When K3Mg2Ti2F13 [I4/mmm] is calculated with r²SCAN+U, the cell volume per atom is 12.7 Å3/atom. When NaLiTa₂O₆ [Immm, no. 71] is calculated with PBEsol, the cell volume per atom is 11.2 Å3/atom. We ran r²SCAN on Tl₂GeO₃ [Pnma, no. 62] and found that its cell volume per atom is 18.9 Å3/atom. When KAuO₂ (potassium aurate) [Pmmm, no. 47] is calculated with HSE06, the cell volume per atom is 16.3 Å3/atom. As measured, KAuO2 (Pmmm) has a volume of 15.75 Å³/atom (diffraction). We ran r²SCAN+rVV10 on (H₃O)₂MnF₆ [P321, no. 150] and found that its cell volume per atom is 8.5 Å3/atom. We ran r²SCAN on K2LiFe3Se4 [P2] and found that its cell volume per atom is 22.4 Å3/atom. We ran r²SCAN on rock-salt yttrium arsenide [Fm3̄m, no. 225] and found that its cell volume per atom is 24.7 Å3/atom. As measured, it has a volume of 24.21 Å³/atom (diffraction). We ran r²SCAN+rVV10 on KAuBr₄ [P2₁/c, no. 14] and found that its cell volume per atom is 31.1 Å3/atom. We ran PBE on florenskyite (TiFeP) and found that its cell volume per atom is 12.3 Å3/atom. When hexagonal GST is calculated with PBE, the cell volume per atom is 31.6 Å3/atom. We ran r²SCAN+rVV10 on NbON (niobium oxynitride) [P4/nmm, no. 129] and found that its cell volume per atom is 11.7 Å3/atom. Measurements on NbON (P21/c) find a volume of 10.65 Å³/atom (diffraction). We ran r²SCAN on RbLi₃BeO₃ [Aem2, no. 39] and found that its cell volume per atom is 10.8 Å3/atom. We ran PBE on SrAgP [P6₃/mmc, no. 194] and found that its cell volume per atom is 23.7 Å3/atom. Measurements on it find a volume of 23.09 Å³/atom (diffraction). When LiLu₅Ti₂O₁₂ [P1̄, no. 2] is calculated with r²SCANh, the cell volume per atom is 11.4 Å3/atom. When Tl2Hg3Ge2Se8 [C2] is calculated with r²SCAN+rVV10, the cell volume per atom is 28.5 Å3/atom. When ScVOs2B2 [P-62m] is calculated with r²SCAN, the cell volume per atom is 11.6 Å3/atom. We ran r²SCAN on AlCrVSe₄ [Pmc2₁, no. 26] and found that its cell volume per atom is 22.1 Å3/atom. We ran LAK on SrZn₂P₂ [P3̄m1, no. 164] and found that its cell volume per atom is 21.1 Å3/atom. We ran r²SCAN on LuCu₅S₄ [Pmc2₁, no. 26] and found that its cell volume per atom is 16.2 Å3/atom. We ran r²SCAN on LaMn₄Sb₁₂ [Im3̄, no. 204] and found that its cell volume per atom is 25.8 Å3/atom. When hexagonal-diamond germanium is calculated with r²SCAN, the cell volume per atom is 22.8 Å3/atom. As measured, Ge (Fd-3m) has a volume of 22.63 Å³/atom (diffraction). We ran r²SCAN+U on AgNiF₃ [Cmcm, no. 63] and found that its cell volume per atom is 12.1 Å3/atom. We ran r²SCAN on Ti2CoB2 [P4/mbm] and found that its cell volume per atom is 10.4 Å3/atom. When AgPdF6 [P-1] is calculated with r²SCAN+rVV10, the cell volume per atom is 12.8 Å3/atom. When SrP [P6̄2m, no. 189] is calculated with r²SCAN+rVV10, the cell volume per atom is 28.1 Å3/atom. Measurements on SrP (P-62m) find a volume of 28.14 Å³/atom (diffraction). When Ag5BiSe4 [P2/c] is calculated with r²SCAN+D4, the cell volume per atom is 22.5 Å3/atom. When Sr₂AlAsO₆ [Fm3̄m, no. 225] is calculated with r²SCAN, the cell volume per atom is 10.7 Å3/atom. We ran r²SCAN+U on V3SiO6 [P-1] and found that its cell volume per atom is 9.6 Å3/atom. We ran PBE on CaRu₂Os₂B₄ [P4̄, no. 81] and found that its cell volume per atom is 12.6 Å3/atom. We ran r²SCAN on LiOsO₄ [C2/m, no. 12] and found that its cell volume per atom is 10.8 Å3/atom. We ran r²SCAN on Li₅CuN₂ [Immm, no. 71] and found that its cell volume per atom is 10.7 Å3/atom. We ran r²SCAN on WOs4 [Cmcm] and found that its cell volume per atom is 14.4 Å3/atom.